Computed values

According to WC, a (1 0 0)-oriented surface of monoclinic PdNiSi2 (space group P21) (4.5 Å film) has a near-Fermi-level density of states (DOS, window half-width ≈ 0.2 eV) of 0.442 states/eV per atom.
According to MACE-MPA-0 (machine-learned potential), a (1 0 0)-oriented surface of monoclinic HfTiO4 (space group C2/m) (6.1 Å film) has a γ_surf of 1.46 J/m².
According to HSE06@PBE, monoclinic Hf2ZrS4Se2 (space group C2/m) has a calculated bandgap of 1.63 eV.
According to DFT (PBE), the (001) surface of rock-salt MgSe (space group Fm-3m) (5.4 Å film) (remark: doubtful: it includes the strain energy of another functional's geometry) has a γ_surf of 0.33 J/m².
At the DFT (PBE) level, stishovite (SiO2) (space group P42/mnm) shows a calculated largest energy gap near the Fermi level of 5.410 eV and a calculated occupied-unoccupied gap of 5.410 eV. Experiment gives it an optical gap of 8.75 eV (single crystal, 290 K, optical absorption threshold).
According to HSE03, the (001) surface of MgO (space group Fm-3m) (10.5 Å film) has an electron affinity χ of 1.46 eV. In the lab, MgO (rocksalt, Fm-3m) shows an electron affinity of 0.85 eV (300 K).
At the DFT-LDA level, monoclinic Pb4Hf3ZrS12 (space group Pm) shows a volume per atom of 22.1 Å3/atom.
At the DFT (PBEsol) level, a (11-20)-oriented surface of rhombohedral CdHgS2 (space group R3m) (4.1 Å film) shows an average nearest-neighbour interatomic distance of 2.451 Å, a slab thickness between the outermost nuclei of 2.487 Å and a closest atom–atom distance of 2.449 Å.
According to DFT (PBE), Zn incorporated on the In sublattice (next to 2 As and 2 P) in monoclinic In3Ga3P5As (space group Cm) (16.7% Zn) has an a of 13.45 Å, a lattice parameter b of 3.993 Å, a lattice constant c of 11.60 Å, an average of the 4 shortest interatomic distances from the doping site of 2.436 Å and a ΔV/V (per-atom volumes) of -2.412 %.
At the DFT (PBE) level, Pb substituting for Al (site 1 of 4) in Ti3Al5 (space group Pmmm) (1 in 20) (remark: doubtful: it includes the strain energy of another functional's geometry) shows an energy of substitution of 1.51 eV.
At the DFT (PBE) level, Ga2NAs (space group P3m1) shows an a of 3.628 Å, a lattice constant c of 6.104 Å, a ρ of 5.451 g/cc, an average nearest-neighbour interatomic distance of 2.118 Å and a closest atom–atom distance of 1.971 Å.
According to DFT (PBE), Ga incorporated on the Ge sublattice (site 1 of 3) in monoclinic Ge3Si7 (space group Cm) (1 in 9) has a calculated largest energy gap near the Fermi level of 0.323 eV and a calculated occupied-unoccupied gap of 0.000 eV. In experiments on Si0.70Ge0.30 (alloy, amorphous), the optical gap is 1.5 eV (film, hydrogenated (a-Si1-xGex:H)).
At the PET-MAD-S 1.6 (machine-learned potential) level, As incorporated on the P sublattice in trigonal Zn2PBr (space group P3m1) (1 in 9) shows an energy of substitution of 0.15 eV.
At the DFT (PBEsol) level, B2 LiMg (space group Pm-3m) shows a ΘD (elastic) of 443.8 K.
At the DFT (PBE) level, a (1 1 0)-oriented surface of zinc-blende HgS (10.4 Å film) shows a γ_surf of 0.18 J/m².
At the DFT-LDA level, rhombohedral Na2TaVO6 (space group R3) shows a heat of formation of -2.75 eV per atom.
According to DFT (PBEsol), monoclinic Ta2Nb2As4SbP3 (space group Cm) has a heat of formation of -0.57 eV per atom.
At the DFT (PBEsol) level, a neutral Cd vacancy (site 1 of 2) in tetragonal CaHfCd6 (space group P4/mmm) (32-atom cell) shows an average nearest-neighbor outward relaxation at the defect site of 0.006 Å and a largest atomic shift in the host crystal of 0.252 Å.
At the DFT-LDA level, orthorhombic Cd3SeTe2 (space group Imm2) shows a calculated Eg^dir of 0.284 eV.
According to DFT (PBE), a (0 1 0)-oriented surface of orthorhombic PtPdSi2 (space group Pmc21) (12.2 Å film) has an electron work function of 4.76 eV.
At the DFT (PBE) level, a (0001)-oriented surface of hexagonal Sr3CrN3 (space group P63/m) (7.9 Å film) (remark: doubtful) shows a calculated bandgap of 0.00 eV.
According to r²SCAN+SOC, Ca2OsH6 (space group Fm-3m) has a volume per atom of 10.5 Å3/atom.
According to PBE+D3(BJ), a 2D sheet of monoclinic W2S3Se (space group Cm) (2 layers) has an average nearest-neighbour interatomic distance of 2.427 Å, a thickness between the outermost atoms of 9.706 Å and a mean interlayer spacing ⟨d⟩ of 6.179 Å.
According to rev-vdW-DF2, a (1 0 0)-oriented surface of tetragonal LaRuSi3 (space group I4mm) (4.3 Å film) (remark: doubtful: it includes the strain energy of another functional's geometry) has a γ_surf of 1.54 J/m².
According to DFT (PBEsol), orthorhombic Sn3ZnO4 (space group Cmmm) has a near-Fermi-level density of states (DOS, window half-width ≈ 0.4 eV) of 0.232 states/eV per atom.
According to DFT (PBEsol), neutral antisite C on the Si sublattice (site 1 of 3) in monoclinic SnSi5C6 (space group C2) (36-atom cell, from the pure elements) has a ΔEf of 4.00 eV.
At the DFT (r2SCAN) level, cubic Al4N3P (space group P-43m) shows an a of 4.654 Å.
According to DFT (PBE), a (0 1 0)-oriented surface of orthorhombic PtCuSn2 (space group Pnnm) (10.5 Å film) has an electron work function of 4.32 eV.
At the RPBE+D3(BJ) level, a sheet of Sb2S3 (space group C2/m) (2 layers) shows a calculated bandgap of 1.03 eV. When bulk Sb2S3 (orthorhombic stibnite, Pnma) is measured, the band gap is 1.7 eV (single crystal, optical absorption).
According to DFT-LDA, a (0 1 0)-oriented surface of orthorhombic BaSbBr (space group Fdd2) (12.8 Å film) has an ionisation energy of 3.67 eV.
According to DFT (PBEsol), P incorporated on the Se sublattice in a sheet of Al2TeSe (1 in 9) has a net spin magnetic moment per cell of 1 Bohr magnetons and a largest local spin magnetic moment μ_spin of 0.177 Bohr magnetons.
According to PET-OMat-S (machine-learned potential), the (110) surface of YScN2 (space group P4/mmm) (11.8 Å film) has a γ_surf of 0.94 J/m².